When rhombohedral ordered MgSe0.5Te0.5 in R-3m (uniaxial [1-100] strain of +1%, laterally clamped) is calculated with HSE06 (remark: without LO-TO splitting), the top zone-centre optical mode is 305 cm⁻¹.
Measurements on NiSi (Pnma) find a highest zone-centre phonon of 398 cm⁻¹ (film, Raman scattering at room temperature). When B20 NiSi is calculated with LDA (remark: without LO-TO splitting), the top zone-centre optical mode is 397 cm⁻¹.
We ran rVV10 on monoclinic Hf1 Pt1 S3 Se1 in Cm (remark: doubtful: it relaxed to a cell whose proportions differ from the given one's by over 8%; without LO-TO splitting) and found that its top zone-centre optical mode is 313 cm⁻¹.
When Pt5Ni in P4/mmm is calculated with r²SCAN (remark: doubtful; without LO-TO splitting), the top zone-centre optical mode is 241 cm⁻¹.
When rhombohedral ordered In0.8Al0.2N in R3m is calculated with optPBE-vdW (remark: without LO-TO splitting), the top zone-centre optical mode is 722 cm⁻¹.
When tetragonal yttrium tantalum arsenide (YTaAs) in I4/mmm ((001)-plane biaxial strain: +1.5%) is calculated with HSE06 (remark: without LO-TO splitting), the top zone-centre optical mode is 214 cm⁻¹.
When V6Sn2O in Fm-3m is calculated with PET-OMat-S (machine-learned potential) (remark: without LO-TO splitting), the top zone-centre optical mode is 424 cm⁻¹.
When rhombohedral ordered ZrPtGe0.5Sn0.5 in R3m is calculated with SevenNet-0 (machine-learned potential) (remark: without LO-TO splitting), the top zone-centre optical mode is 177 cm⁻¹.